Simulation summary

DFT (r2SCAN) gives CrB-type NbB (Cmcm, #63) (under biaxial strain of +4.5% in the (010) plane) an a-axis lattice constant of 3.447 Å, a b-axis length of 8.591 Å, a lattice parameter c of 3.309 Å, a ρ$_{calc}$ of 7.030 g/cc, a mean nearest-neighbor separation of 2.212 Å and a smallest first-neighbour distance of niobium of 2.466 Å. Experiment gives NbB (Cmcm) a = 3.298, b = 8.724, c = 3.166 Å (diffraction, on the paper's own axes). Experiment gives unstrained NbB (δ, orthorhombic, Cmcm) a density of 7.57 g/cm³ (theoretical density from lattice). DFT (r2SCAN) gives MgS (P42/mnm) (at 4 GPa) a mean atomic volume of 22.0 Å^3/atom. As measured, MgS (Fm-3m) at ambient pressure has a volume of 17.61 Å³/atom (diffraction). PET-OMat-S (machine-learned potential) predicts that ScCuSe2 (Pnma) has a mean atomic volume of 21.0 Å^3/atom. DFT (PBEsol) gives FrRb3Br4 (Cmmm) an elastic Debye temperature θ$_D$ of 121.9 K. DFT (LDA) gives rhombohedral NbIr$_3$ (R-3m, #166) an average DOS within approximately ±0.4 eV of the Fermi level of 0.433 states/eV per atom. DFT (r2SCAN) predicts that VPbO2 (R-3m) (-2% uniaxial strain along [11-20]) has a net magnetic moment μ of 0.46 μB per atom. AM05 predicts that orthorhombic Cd$_3$STe$_2$ (Imm2, #44) (under biaxial strain of -1% in the (001) plane) has an E$_{strain}$ of 0.848 meV atom⁻¹ and a mean in-plane stress σ$_∥$ (positive = tensile) of -0.427 GPa. r²SCAN+rVV10 gives cubic MgScPtAu (F-43m, #216) a formation energy of -0.95 eV atom⁻¹. PET-MAD-S 1.6 (machine-learned potential) gives trigonal YSc$_5$N$_6$ (P-3m1, #164) (remark: without LO-TO splitting) a top zone-centre optical mode of 654 cm⁻¹. DFT (r2SCAN) gives Ti2V3C4 (C2/m) (remark: without LO-TO splitting) a top zone-centre optical mode of 747 cm⁻¹. SevenNet-0 (machine-learned potential) predicts that tetragonal La$_2$FeAlO$_6$ (I4/m, #87) (under biaxial strain of +3% in the (001) plane, other dimensions fixed) (remark: not the ground state) has a frequency of the lowest Γ-point optical mode (negative values denote imaginary frequencies) of -121.0 cm⁻¹. DFT (PBEsol) gives VWPt2 (Cmmm) an average DOS within approximately ±0.2 eV of the Fermi level of 0.833 states/eV per atom, a ⟨v$_F$⟩ of 3.738 10⁵ m/s, a shear modulus (VRH average) of 160.8 GPa, a Hill-averaged Young's modulus of 408.7 GPa, an intraband plasma frequency ω$_p$ (isotropic average) of 5.897 eV and a direction-averaged resistivity scaling figure of merit (ρ$_{0λ}$) of 7.931 10⁻¹⁶ Ω m². DFT (PBEsol) predicts that K2CaSn2S4 (C2/m) (+2.4% biaxial strain in the (100) plane) has a calculated min. direct gap of 1.115 eV. DFT (r2SCAN) gives rhombohedral BaHfBi$_2$ (R-3m, #166) (under biaxial strain of +1% in the (0001) plane) an a-axis lattice constant of 4.501 Å, a lattice parameter c of 23.68 Å, a ρ$_{calc}$ of 8.797 g/cc, a mean nearest-neighbor separation of 3.161 Å, a smallest first-neighbour distance of barium of 3.511 Å and a longest Ba bond length in the first coordination shell of 3.511 Å. DFT (LDA) gives tetragonal Zn$_2$LaSi$_2$ (P4/mmm, #123) a formation energy of -0.43 eV atom⁻¹. PET-OMat-S (machine-learned potential) predicts that tetragonal Mn$_2$Al$_3$ (I4/mmm, #139) has a highest Gamma-point phonon wavenumber of the calculated cell of 379.0 cm⁻¹. DFT (r2SCAN) predicts that trigonal Al$_2$BAs$_3$ (P3m1, #156) has an a-axis lattice constant of 3.814 Å, a lattice parameter c of 9.479 Å, a ρ$_{calc}$ of 4.027 g/cc, a mean nearest-neighbor separation of 2.270 Å, a smallest first-neighbour distance of arsenic of 2.078 Å and a longest As bond length in the first coordination shell of 2.461 Å. hybrid DFT (HSE06) gives tetragonal Li$_5$PS (P4/mmm, #123) (+1.6% strain along [001], no Poisson relaxation) a calculated band gap of 2.03 eV. DFT (r2SCAN) predicts that Zr2CS MAX phase (P63/mmc) (+3% biaxial strain in the (10-10) plane) has a lattice parameter c of 12.56 Å, a ρ$_{calc}$ of 5.812 g/cc, a mean nearest-neighbor separation of 2.418 Å, a smallest first-neighbour distance of zirconium of 2.313 Å, a longest Zr bond length in the first coordination shell of 2.367 Å and a relative change in the (10-10) interplanar spacing of -1.679 %. In the lab, unstrained Zr2CS (MAX phase, P63/mmc) shows a = 3.4, c = 12.13 Å. In the lab, unstrained Zr2CS (P63/mmc) shows a density of 6.2 g/cm³. DFT (LDA) gives tetragonal CdIn$_2$GeAs$_4$ (I-42m, #121) a mean atomic volume of 26.0 Å^3/atom. DFT (r2SCAN) gives 3R-NbS2 (R3m) (+1% biaxial strain in the (0001) plane, other dimensions held) an average DOS within approximately ±0.2 eV of the Fermi level of 0.966 states/eV per atom and a ⟨v$_F$⟩ of 2.074 10⁵ m/s. DFT (r2SCAN) gives rhombohedral In$_5$PAs$_4$ (R3m, #160) (remark: doubtful: the gap is so narrow that the bands may be inverted) an electron band mass of 0.02 m₀. PET-OMAD-S (machine-learned potential) predicts that tetragonal Cu$_2$InGaS$_4$ (I-4, #82) (uniaxial [110] strain of +1.5%) has an E$_{strain}$ of 1.004 meV atom⁻¹ and a uniaxial normal stress (compression negative) of 1.125 GPa. HISS+SOC predicts that TaPd2Cu (I4/mmm) has an average DOS within approximately ±0.2 eV of the Fermi level of 0.386 states/eV per atom and a ⟨v$_F$⟩ of 2.598 10⁵ m/s.